Simulation summary

hexagonal TaB$_2$ by r²SCAN -> compression modulus 316 GPa; vs measured: bulk modulus 336.3 GPa (AlB2-type hexagonal, powder, equation of state from high-pressure X-ray diffraction)
orthorhombic FePt$_2$Co [Pmmm] by r²SCAN -> compression modulus 222 GPa
monoclinic Rb$_2$SrZn$_2$S$_4$ [C2/m], constrained to the Cs$_2$SrZn$_2$S$_4$ lattice by GGA-PBEsol -> compression modulus 19 GPa
Sc3Co2Ag3 [P-62m] by SevenNet-l3i5 (machine-learned potential) -> compression modulus 95 GPa
orthorhombic YPd [Pnma] by GGA-PBEsol -> compression modulus 93 GPa
Sc4PtCu2Ga [R-3m] by r²SCAN -> compression modulus 106 GPa
Ta4Sb2AsP [P-3m1] by GGA-PBEsol -> compression modulus 155 GPa
InGaMgSe4 [R3m] by GGA-PBEsol -> compression modulus 45 GPa
tetragonal SrCrSi$_4$O$_{10}$ [P4/ncc] by HISS -> compression modulus 99 GPa
orthorhombic CaCoGe [Pnma], P = 6 GPa by r²SCAN -> compression modulus 115 GPa
tetragonal Pt$_4$Mn$_3$Fe [I4/mmm], constrained to the Ni$_4$Mn$_3$Fe lattice by GGA-PBEsol -> compression modulus 488 GPa
VFe2Ni3 [P4/mmm] by MACE-MPA-0 (machine-learned potential) -> compression modulus 199 GPa
hexagonal ZrSe [P6$_3$/mmc] by r²SCAN -> compression modulus 124 GPa
trigonal Co$_5$Ni$_2$Si$_2$Ge$_2$ [P3m1] by MACE-MPA-0 (machine-learned potential) -> compression modulus 181 GPa
tetragonal Cu$_{12}$In$_3$Sn [P4/mmm] by SevenNet-l3i5 (machine-learned potential) -> compression modulus 112 GPa
tetragonal Nb$_3$Ru$_4$Ti [I4/mmm] by HISS -> compression modulus 268 GPa
tetragonal FeAgCu$_2$ [I$\bar{4}$m2] by EAM (force field) -> compression modulus 109 GPa
rhombohedral SrRuCuZn [R3m] by HSE -> compression modulus 63 GPa
tetragonal Ti$_5$Cu$_4$Al [P4/mmm], constrained to the Ti$_5$Ru$_4$Al lattice by GGA-PBEsol -> compression modulus 136 GPa
orthorhombic ordered CsRu$_2$As$_{1.5}$P$_{0.5}$ [Amm2] by r²SCAN -> compression modulus 43 GPa
tetragonal MgMnSi [P4/nmm] by r²SCAN -> compression modulus 76 GPa
trigonal BaHfAs$_2$O$_8$ [P$\bar{3}$m1], constrained to the BaHfV$_2$O$_8$ lattice by GGA-PBEsol -> compression modulus 64 GPa
RbAuC2 [P4/mmm] by LDA -> compression modulus 42 GPa
orthorhombic ordered Cd$_{0.5}$Zn$_{0.5}$Se$_{0.5}$Te$_{0.5}$ [Pmm2] by r²SCAN -> compression modulus 51 GPa